Calculated properties

BiFe3O3(TeO3)3 (R3c, No. 161) by r2SCAN+U → compression modulus 35 GPa
SrPt (Pm-3m, No. 221) by r2SCAN → compression modulus 63 GPa
BaSO3 (P21/m, No. 11) by r2SCAN+rVV10 → compression modulus 60 GPa
Mo4PtB4 (P-4m2, No. 115) by PBE → compression modulus 294 GPa
LuSF (P4/nmm) by PBE → compression modulus 110 GPa
MoRuP (Pnma, No. 62), without spin polarization by r2SCAN → compression modulus 283 GPa
Mg5TeO6(TeO3)2 (R3) by r2SCAN+rVV10 → compression modulus 56 GPa
Th3PaN (Pm-3m, No. 221) by r2SCAN → compression modulus 91 GPa
alpha-Li2O by PBE → compression modulus 79 GPa [expt.: bulk modulus = 82 GPa (300 K, from elastic constants by inelastic neutron scattering)]
LiCaAl3N4 (I41/a) by r2SCAN+rVV10 → compression modulus 137 GPa
SrIr2PtIn4 (P4/mmm, No. 123) by r2SCAN → compression modulus 106 GPa
TlPrHgTe3 (Cmcm, No. 63) by r2SCAN+rVV10 → compression modulus 27 GPa